Formula & Space group & Case & Method & Remark & Highest Γ-point phonon frequency [cm⁻¹] & lab value \\
\hline
alpha-As$_2$Te$_3$ & - & - & PET-OMat-S+D3(BJ) (machine-learned potential) & without LO-TO splitting & 198 & highest zone-centre phonon 200 cm⁻¹ (alpha, monoclinic, powder, 300 K, Raman spectroscopy) \\
ordered Sn$_{0.125}$Ge$_{0.125}$Si$_{0.75}$ & No. 160 & - & GFN1-xTB (tight binding) & without LO-TO splitting & 452 & - \\
rocksalt LiBr & - & - & PBEsol & without LO-TO splitting & 180 & LiBr (Fm-3m): highest zone-centre phonon 170 cm⁻¹ (film, far-infrared transmission) \\
ZrGeO4 & Cmmm & +3% uniaxial strain along [100] & PBEsol & without LO-TO splitting & 762 & unstrained ZrGeO4 (I41/a): highest zone-centre phonon 802 cm⁻¹ (powder, Raman spectroscopy) \\
TiCu & No. 187 & -2.4% biaxial strain in the (0001) plane & EAM (force field) & doubtful: it relaxed to a cell whose proportions differ from the given one's by over 8%; without LO-TO splitting & 285 & - \\
CuInSe$_2$ & No. 115 & -2% biaxial strain in the (001) plane & PBEsol & without LO-TO splitting & 215 & unstrained CuInSe2 (I-42d): highest zone-centre phonon 212 cm⁻¹ (unpolarised far-infrared reflectivity) \\
AlBN$_2$ & No. 156 & +2.4% uniaxial strain along [0001], other dimensions held & PBE & without LO-TO splitting & 961 & - \\
Rb$_2$AuGaH$_6$ & No. 225 & - & PET-MAD-S 1.6 (machine-learned potential) & without LO-TO splitting & 961 & - \\
Fe$_2$Co$_3$Pt$_3$ & No. 99 & - & PET-OMat-S (machine-learned potential) & without LO-TO splitting & 241 & - \\
InAlPAs & No. 156 & -2.4% biaxial strain in the (0001) plane, other dimensions held & GFN1-xTB (tight binding) & without LO-TO splitting & 441 & - \\
Ni$_4$AgCuIn$_2$ & No. 6 & - & PET-OMat-S (machine-learned potential) & without LO-TO splitting & 231 & - \\
HfTiVN$_3$ & No. 107 & - & MACE-MPA-0 (machine-learned potential) & without LO-TO splitting & 602 & - \\
SbGaNAs & No. 156 & - & PET-OMat-S (machine-learned potential) & without LO-TO splitting & 501 & - \\
MnV2RuO6 & R3 & - & PET-OMat-S (machine-learned potential) & without LO-TO splitting & 562 & - \\
La$_2$Fe$_3$AuSi$_4$ & No. 115 & - & SevenNet-0 (machine-learned potential) & not the ground state; without LO-TO splitting & 393 & - \\
WS$_2$ & - & two-dimensional (2D) nanosheet, +3% biaxial strain in its plane & PET-MAD-S 1.6 (machine-learned potential) & without LO-TO splitting & 403 & - \\
GaBP2 & P-4m2 & on the lattice of InBP2 & PBEsol & without LO-TO splitting & 595 & - \\
AlCuO$_2$ & No. 194 & on the lattice of ScCuO2 & PBEsol & without LO-TO splitting & 669 & unstrained AlCuO2 (delafossite, R-3m): highest zone-centre phonon 767 cm⁻¹ (powder, Raman spectroscopy) \\
ordered CdSe$_{0.5}$Te$_{0.5}$ & No. 156 & +0.8% biaxial strain in the (0001) plane & PBE+D3 & without LO-TO splitting & 175 & - \\
ordered In$_{0.5}$Al$_{0.5}$P & No. 115 & -0.8% biaxial strain in the (001) plane & PET-MAD-S 1.6 (machine-learned potential) & without LO-TO splitting & 412 & - \\
MgI$_2$ & - & two-dimensional (2D) nanosheet, -1.6% uniaxial strain in its plane, at right angles to a shortest lattice vector & vdW-DF-cx & without LO-TO splitting & 309 & - \\
NiSi & No. 59 & -2.4% biaxial strain in the (100) plane & PET-MAD-S 1.6 (machine-learned potential) & without LO-TO splitting & 464 & NiSi (Pnma): highest zone-centre phonon 398 cm⁻¹ (film, Raman scattering at room temperature) \\
BiOBr & No. 62 & - & r2SCAN & without LO-TO splitting & 497 & - \\
CdZnSSe & No. 156 & - & PET-OMat-S (machine-learned potential) & without LO-TO splitting & 261 & - \\
Ba3TaHf2O9 & P4/mmm & - & SevenNet-0 (machine-learned potential) & without LO-TO splitting & 596 & - \\
ordered W$_{0.5}$Mo$_{0.5}$S$_2$ & No. 187 & - & PBE+D3(BJ) & without LO-TO splitting & 468 & - \\
TiNiSi2 & P4/mmm & - & PBEsol & without LO-TO splitting & 410 & - \\
MgAl$_3$ & No. 65 & - & MEAM (force field) & without LO-TO splitting & 330 & - \\
In$_2$GaSbAs$_2$ & No. 44 & - & WC & without LO-TO splitting & 249 & - \\
La$_2$TiMnO$_6$ & No. 225 & - & LDA & without LO-TO splitting & 782 & - \\
ZnAg$_2$Sn & No. 225 & - & PET-MAD-S 1.6 (machine-learned potential) & without LO-TO splitting & 112 & - \\
Mg2Cu3Zn & R-3m & - & MACE-MPA-0 (machine-learned potential) & without LO-TO splitting & 279 & - \\